{"compound": "monoclinic PbCdS2O6", "space_group": "Pm", "system": "+1.5% biaxial strain in (001), no Poisson relaxation", "method": "revPBE", "conduction-band effective mass [m₀]": 1.08}
{"compound": "Cd2STe", "space_group": "P3m1", "system": "P3m1 order with 38% unlike pairs", "method": "GGA-PBEsol", "cell volume per atom [Å3/atom]": 29}
{"compound": "rhombohedral Al2PBi", "space_group": "R3m", "method": "GGA-PBEsol", "cell volume per atom [Å3/atom]": 26}
{"compound": "Fe2PtMn", "space_group": "I4/mmm", "method": "GGA-PBE", "remark": "not the ground state", "cell volume per atom [Å3/atom]": 14}
{"compound": "Cd2Hg2S3Se", "space_group": "R3m", "method": "MACE-MPA-0 (machine-learned potential)", "remark": "without LO-TO splitting", "highest-frequency Γ mode without LO–TO splitting [cm^-1]": 264}
{"compound": "In4GaBSb6", "space_group": "Cm", "method": "rSCAN", "density of electronic states g(E) within roughly 0.4 eV on either side of the Fermi level [states/eV per atom]": 0.075}
{"compound": "rhombohedral Be3MnAu3Hg", "space_group": "R3", "method": "GGA-PBE", "remark": "doubtful: it includes the strain energy of another functional's geometry", "E_form [eV atom⁻¹]": 0.0}
{"compound": "tetragonal Cs2PbSnCl6", "space_group": "P4/m", "method": "PET-OMat-S+D3(BJ) (machine-learned potential)", "cell volume per atom [Å3/atom]": 35}
{"compound": "Pb2ZnV2O8", "space_group": "Cmce", "method": "PBE+U", "largest on-site spin moment [Bohr magnetons]": 0.000}
{"compound": "orthorhombic GaSn", "space_group": "Imm2", "method": "GGA-PBE", "theoretical electronic band gap [eV]": 0.0}
{"compound": "hexagonal close-packed Mg", "system": "-2.4% biaxial strain in (11-20), no Poisson relaxation", "measured": "unstrained Mg (hcp, P63/mmc): highest zone-centre phonon 7.23 THz (290 K, Γ3+ mode, from force-constant fit to measured phonon data)", "method": "PET-OMAD-S (machine-learned potential)", "remark": "without LO-TO splitting", "highest-frequency Γ mode without LO–TO splitting [cm^-1]": 284}
{"compound": "tetragonal NbSiC2", "space_group": "P-4m2", "method": "GGA-PBE", "remark": "without LO-TO splitting", "highest-frequency Γ mode without LO–TO splitting [cm^-1]": 677}
{"compound": "15R-ZnS", "measured": "volume 19.85 Å³/atom (15-layer polytype, diffraction)", "method": "PET-OMat-S (machine-learned potential)", "cell volume per atom [Å3/atom]": 20}
{"compound": "monoclinic GaAlO3", "space_group": "Cm", "system": "+2.25% biaxial strain in (001), no Poisson relaxation", "method": "GGA-PBEsol", "strain energy [meV atom⁻¹]": 12.18, "average in-plane stress (tensile positive) [GPa]": 8.786}
{"compound": "orthorhombic Pd2InGe", "space_group": "Pmn21", "method": "PET-OMAD-S (machine-learned potential)", "remark": "without LO-TO splitting", "highest-frequency Γ mode without LO–TO splitting [cm^-1]": 234}
{"compound": "triclinic Cs2LaV2O7", "space_group": "P-1", "method": "r²SCAN", "net spin moment [Bohr magnetons per atom]": 0.1}
{"compound": "tetragonal Ba2FeNbO6", "space_group": "P4/mmm", "method": "r²SCAN", "remark": "not the ground state", "E_form [eV atom⁻¹]": -2.9}
{"compound": "matlockite-type SrFBr", "space_group": "P4/nmm", "system": "-2% uniaxial strain along [110]", "measured": "unstrained SrFBr (PbFCl type, P4/nmm): a = 4.218, c = 7.337 Å", "method": "GGA-PBE", "length of lattice vector a [Å]": 4.201, "cell length c [Å]": 7.730, "crystallographic density Dx [g cm⁻³]": 4.541, "average nearest-neighbor distance [Å]": 2.757, "smallest first-neighbour distance of fluorine [Å]": 2.528, "longest center-to-vertex distance in the F coordination polyhedron [Å]": 2.528}
{"compound": "trigonal InGa3TeSe3", "space_group": "P3m1", "method": "PBE+D3(BJ)", "remark": "doubtful: the gap is so narrow that the bands may be inverted", "harmonic average of the effective mass of holes over crystal directions [m₀]": 0.105}
{"compound": "trigonal MgCdZnTe3", "space_group": "P3m1", "method": "GGA-PBE", "cell volume per atom [Å3/atom]": 33}
{"compound": "monoclinic InScAl2Se6", "space_group": "Cm", "method": "r²SCAN", "conduction-band effective mass [m₀]": 0.26}
{"compound": "tetragonal HfZrTi2S8", "space_group": "P422", "method": "GGA-PBEsol", "cell volume per atom [Å3/atom]": 19}
{"compound": "monoclinic Sn2Ge3SiN8", "space_group": "C2", "system": "+1.2% (001) biaxial strain", "method": "GGA-PBE", "cell volume per atom [Å3/atom]": 13}
{"compound": "trigonal Zn2SSe", "space_group": "P3m1", "system": "-2.4% (0001) biaxial strain", "method": "GGA-PBEsol", "theoretical lowest direct bandgap [eV]": 1.415}